Simulation summary

Crystal, Space group, System, Functional, Remark, Atomic volume [Å³/atom], experiment
NaCuC2, P4/mmm, -0.5% uniaxial strain along [100], r2SCAN+D4, -, 16.7, -
Ti8PbGe3, Imm2, at 2.5 GPa, r2SCAN+SOC, -, 16.1, -
Ta2WTiC4, Amm2, -, BEEF-vdW, -, 11.2, -
TaV2MoO6, R3, at 7.5 GPa, r2SCAN+rVV10, doubtful, 10.5, -
ZnSnF6, R-3, -1.5% biaxial strain in the (0001) plane, r²SCAN, -, 13.0, unstrained ZnSnF6 (R-3): volume 13.55 Å³/atom (diffraction)
BaSnS3, C2/m, -, vdW-DF-cx, -, 25.4, -
HfNiP, P-6m2, -, rSCAN, -, 14.3, -
Heusler YCu2In, Fm-3m, -, PET-OMAD-S (machine-learned potential), -, 17.5, volume 17.98 Å³/atom (diffraction)
Ba2TiS2Te2, I4/mmm, -, GGA-PBEsol, -, 28.3, -
Ti3WCu2, P4/mmm, -, HSE06, -, 15.1, -
Ti3Rh5, P4/mmm, -, r²SCAN, -, 14.6, Ti3Rh5 (Pbam): volume 14.24 Å³/atom (diffraction)
MnHfH6, R-3m, -, r²SCAN, -, 6.6, -
Pb3ZnSe4, Amm2, -, PET-OMat-S (machine-learned potential), -, 29.7, -
TiSiO4, I-4, -1.5% biaxial strain in the (001) plane, GGA-PBEsol, doubtful: the cell's symmetry or starting geometry may have kept it from a lower structure, 20.3, -
GaAl3N2Sb2, P3m1, -, MS1, doubtful: it relaxed to a cell whose proportions differ from the given one's by over 8%, 17.1, -
gallium sesquioxide (Ga2O3), R-3, -, SCAN+rVV10, -, 10.1, "Ga2O3 (C2/m): volume 10.44 Å³/atom (273 K, diffraction)"
Zr2Al, I4/mcm, -, mBEEF, -, 20.8, -
NbCu5, F-43m, -, r²SCAN, -, 12.6, -
Ti2MoAl, P4/mmm, -, SCAN+rVV10, -, 15.9, -
ordered Ba0.25Ca0.75O, Cmmm, -, SCAN+rVV10, -, 15.6, -
paramontroseite vanadium(IV) oxide, Pnma, -, optPBE-vdW, -, 10.8, volume 11.21 Å³/atom (diffraction)
CuAgHgSnSe2Te2, C2, -, r²SCAN, -, 29.2, -
In5Al2P4As3, R3m, +2.4% biaxial strain in the (0001) plane, HISS, -, 25.7, -
SrBaSeTe, R3m, -, GGA-PBEsol, -, 35.6, -
Zr5Ru3, P4/mmm, -, CHGNet 0.3.0 (machine-learned potential), -, 19.3, -
Cu2MnSiSe4, I-42m, +0.8% biaxial strain in the (001) plane, GGA-PBEsol, -, 21.1, -
AuPS2, Cm, +0.8% uniaxial strain along [001], r2SCAN+D3(BJ), -, 21.7, -
LuScO2, R-3m, -, r²SCAN, -, 15.9, -
Al3Pt, Pm-3m, -, r2SCAN+rVV10, -, 14.7, -
Ti2CO, I4_1/amd, -, SevenNet-0 (machine-learned potential), -, 9.9, -
Pb3HfTi2O9, P4mm, -, r²SCAN, -, 13.3, -
Ag2CuTaTe4, P-42m, at 6 GPa, r²SCAN, -, 26.1, -